{"compound": "Ca2Cu2Ge2C", "space_group": "C2/m", "method": "DFT-PBEsol", "atomic volume [A^3/atom]": 17.1}
{"compound": "ThTlInF6", "space_group": "P-6", "system": "-1.5% equibiaxial strain in (0001)", "method": "DFT-PBEsol", "atomic volume [A^3/atom]": 16.7}
{"compound": "Y2Cu2Sn", "space_group": "P2/m", "method": "SevenNet-0 (machine-learned potential)", "atomic volume [A^3/atom]": 21.3}
{"compound": "SrCuO6I", "space_group": "P312", "system": "+0.75% uniaxial strain along [1-100]", "method": "r2SCAN+D4", "atomic volume [A^3/atom]": 13.5}
{"compound": "B4 zinc oxide", "system": "[11-20] axis strained uniaxially by +1%", "method": "HISS", "atomic volume [A^3/atom]": 11.7, "expt.": "unstrained ZnO (P63mc): volume 11.90 Å³/atom (293 K, diffraction)"}
{"compound": "BaLa", "space_group": "P-3m1", "method": "HSE03+SOC", "atomic volume [A^3/atom]": 49.8}
{"compound": "InAu2Bi", "space_group": "Pm", "system": "pressure: 4 GPa", "method": "DFT-HSE06", "remark": "doubtful: it relaxed to a cell whose proportions differ from the given one's by over 8%", "atomic volume [A^3/atom]": 21.9}
{"compound": "BN", "space_group": "F-43m", "system": "+3.6% uniaxial strain along [001]", "method": "HISS", "atomic volume [A^3/atom]": 5.9, "expt.": "unstrained BN (F-43m): volume 5.91 Å³/atom (diffraction)"}